DFT (PBEsol) gives cubic SrTiO₃ (Pm3̄m, No. 221) a volume of 12 Å³ per atom. In the lab, SrTiO3 (Pm-3m) shows a volume of 11.91 Å³/atom (diffraction).
DFT (r2SCAN) gives Li₂HgSiTe₄ (I4̄2m, No. 121) a mean electron effective mass of 0.15 electron masses.
DFT (r2SCAN) gives Mg₃Cd₃S₅Se (P3m1, No. 156) a calculated smallest direct gap of 2.107 eV.
DFT (PBE) gives Bi₂RuFeO₆ (R3, No. 146) (remark: not the ground state) a lattice constant a of 5.663 Å, a lattice constant c of 13.86 Å, a density of 8.683 g/cm³, a mean distance to the nearest neighbour of 2.085 Å, a shortest distance from Fe to its first shell of neighbours of 1.980 Å and a longest distance from Fe to its first shell of neighbours of 2.185 Å.
DFT (LDA) predicts that Ir₂Co₃Al₅ (P6̄m2, No. 187) has a net magnetic moment of 0.3 μB per atom.
DFT (PBEsol) predicts that Ge₂HfTiO₆ (I4mm, No. 107) has a formation energy of -2.3 eV per atom.
PW91 predicts that Li₂TaNbO₆ (R3̄, No. 148) has a hole mass (harmonic mean over directions) of 1.727 m_e.
DFT (r2SCAN) gives SnS (Fm3̄m, No. 225) (on the lattice of SnSe) a bulk modulus of 37 GPa. Measurements on unstrained SnS (Pnma) find a bulk modulus of 38.68 GPa (polycrystal, 97% dense, ultrasonic speeds).